Calculated properties

compound; space group; case; theory; result; experiment
LiGeBiSe3; P3m1; -; MACE-MPA-0 (machine-learned potential); "elastic constant C44 10.30 GPa; Poisson's ratio (Hill average) 0.321; longitudinal speed of sound in a polycrystal 3.049 km/s; transverse speed of sound in a polycrystal 1.566 km/s; elastic Debye temperature 180.2 K"; -
rosiaite-type NiSb2O6; P-31m; -; r2SCAN; "elastic constant C44 61.08 GPa; largest spin moment on one atom 1.734 μB; Poisson's ratio (Hill average) 0.291; longitudinal speed of sound in a polycrystal 6.211 km/s; transverse speed of sound in a polycrystal 3.371 km/s; elastic Debye temperature 498.1 K"; NiSb2O6 (P42/mnm): ordered moment 1.6 μB (for Ni, 1.5 K, neutron powder diffraction)
ZnGa2GeO6; P-3m1; -; rev-vdW-DF2; "elastic constant C44 24.44 GPa; Poisson's ratio (Hill average) 0.282"; -
CaNi3Si2; P6/mmm; -; SevenNet-l3i5 (machine-learned potential); "elastic constant C44 78.35 GPa; Poisson's ratio (Hill average) 0.278; longitudinal speed of sound in a polycrystal 6.335 km/s; transverse speed of sound in a polycrystal 3.515 km/s; elastic Debye temperature 483.2 K"; -
ordered Cd0.75Hg0.25S0.5Te0.5; R3m; -; MACE-MPA-0 (machine-learned potential); "elastic constant C44 11.80 GPa; Poisson's ratio (Hill average) 0.347; longitudinal speed of sound in a polycrystal 3.181 km/s; transverse speed of sound in a polycrystal 1.540 km/s; elastic Debye temperature 163.3 K"; -
VMoSi3C5; P3m1; -; PET-MAD-S 1.6 (machine-learned potential); "elastic constant C44 72.46 GPa; Poisson's ratio (Hill average) 0.284; longitudinal speed of sound in a polycrystal 8.999 km/s; transverse speed of sound in a polycrystal 4.942 km/s; elastic Debye temperature 736.1 K"; -
GaAl4P5; I-4m2; on the lattice of GaAl4As5; MACE-MPA-0 (machine-learned potential); "elastic constant C44 49.52 GPa; Poisson's ratio (Hill average) 0.199; longitudinal speed of sound in a polycrystal 6.835 km/s; transverse speed of sound in a polycrystal 4.188 km/s; elastic Debye temperature 480.9 K"; -
Nb3CrC3; R3m; -; MACE-MPA-0 (machine-learned potential); "elastic constant C44 129.2 GPa; Poisson's ratio (Hill average) 0.311; longitudinal speed of sound in a polycrystal 7.960 km/s; transverse speed of sound in a polycrystal 4.172 km/s; elastic Debye temperature 614.2 K"; -